DFT results

r²SCAN gives ScGe2 in Cmcm a shear modulus μ of 60 GPa and a Young's modulus of 146 GPa.
DD-RSH-CAM predicts that monoclinic GaTi2VO8 in Pc has a calculated band gap energy Eg from DD-RSH-CAM of 3.58 eV.
r2SCAN+rVV10 gives monoclinic CdBe4Te5 in C2 an E_f of -0.45 eV/atom.
r²SCAN predicts that HfMoSi2N5 in R3m has a shear modulus μ of 87 GPa and a Young's modulus of 206 GPa.
r2SCAN+rVV10 predicts that monoclinic RbSnGeSiP3 in C2/m has a net spin moment of 0.00 μB/atom.
r²SCAN predicts that Lu4Ni3Si3I in P63/mmc has a net spin moment of 0.00 μB/atom.
r²SCAN predicts that the tetragonal Rh4CdZnTe2(001) surface in I4/mmm has an electron work function of 4.32 eV.
the study of doping limits (r2SCAN, against HSE06's band edges) gives Mg2Mo3O8 in P63mc a p-type doping limit above the VBM of 0.56 eV and a CBM energy minus n-type Fermi-level pinning energy of -0.32 eV.
r²SCAN gives Ba8Y4Cu12O25 in Pmmm a V/N of 14.3 Å³ per atom.
r²SCAN predicts that half-Heusler MgPdSb in F-43m has a net spin moment of 0.00 μB/atom.
r2SCAN+rVV10 gives orthorhombic CsBeAlTe2Se in C222_1 a ⟨γ⟩_Wulff of 0.23 J m-2, a fractional area of the dominant set of symmetry-equivalent faces on the Wulff polyhedron of 59 %, a flatness of the Wulff polyhedron of 1.18, an elongation of the Wulff polyhedron of 2.11, a sphericity (Wulff construction) of 0.82 and an E_f of a 5 nm nanoparticle of -0.810 eV/atom.
r²SCAN predicts that rhombohedral Hf6Ga2Pb3C3 in R-3m has a ⟨γ⟩_Wulff of 0.70 J m-2, a fractional area of the dominant set of symmetry-equivalent faces on the Wulff polyhedron of 68 %, a flatness of the Wulff polyhedron of 4.04, an elongation of the Wulff polyhedron of 1, a sphericity (Wulff construction) of 0.66 and an E_f of a 5 nm nanoparticle of -0.520 eV/atom.
r2SCAN+rVV10 gives the (301) surface of Cs2AuH2 in I4/mmm an electron work function of 1.84 eV.
In experiments on LaBN2 (P-1), the volume is 12.64 Å³/atom (diffraction). r2SCAN+rVV10 predicts that rhombohedral LaBN2 in R-3c has a V/N of 12.9 Å³ per atom.
HSE06 gives Cd3TeO6 in R-3 a calculated band gap of 2.44 eV.
r²SCAN gives orthorhombic Li3FeN2 (lithium iron nitride) in Ibam an E_f of -0.56 eV/atom.